SevenNet-0+D3(BJ) (machine-learned potential) gives α-CF4 (C2/c) a mean atomic volume of 13.9 Å3/atom. Experimentally, it has a volume of 13.28 Å³/atom (diffraction).
SOGGA predicts that ZrAg2Ga (Fm-3m) has a mean atomic volume of 17.3 Å3/atom.
PBEsol gives elpasolite Cs2KCoF6 a mean atomic volume of 18.0 Å3/atom.
GFN1-xTB (tight binding) predicts that GaAl2P2As (P3m1) has a mean atomic volume of 21.9 Å3/atom.
PBE+U gives Ba5V4NiO15 (Cmmm) a mean atomic volume of 12.9 Å3/atom.
PBEsol predicts that Fe4CoSn2 (R-3m) (at 12 GPa) has a mean atomic volume of 12.5 Å3/atom.
PBEsol gives Fe6Al2O (Fm-3m) (spins parallel) a mean atomic volume of 10.6 Å3/atom.
MACE-MPA-0 (machine-learned potential) predicts that ordered CrSb0.25P1.75 (P1) has a mean atomic volume of 13.7 Å3/atom.
r2SCAN gives Pb2MgWO6 (P21/c) a mean atomic volume of 12.7 Å3/atom. In experiments on Pb2MgWO6 (Pnma), the volume is 12.88 Å³/atom (diffraction).
MACE-MPA-0 (machine-learned potential) predicts that LaNiO2 (P4/mmm) (at 5 GPa) has a mean atomic volume of 12.9 Å3/atom.
r2SCAN predicts that AgAuCu4 (C2/m) (uniaxial [010] strain of -1.5%) has a mean atomic volume of 13.5 Å3/atom.
r²SCAN+D3(BJ) gives Cd5PbS3Se3 (P3m1) a mean atomic volume of 28.3 Å3/atom.
r2SCAN predicts that Sn2Cd2SeTe3 (I4/mmm) has a mean atomic volume of 28.8 Å3/atom.
OFR2 predicts that WAu3 (Pmmn) has a mean atomic volume of 16.6 Å3/atom.
PET-OMat-S (machine-learned potential) gives LaMnOTe2 (C2/m) a mean atomic volume of 23.5 Å3/atom.
PBEsol gives Au5AgP (P4/mmm) a mean atomic volume of 17.5 Å3/atom.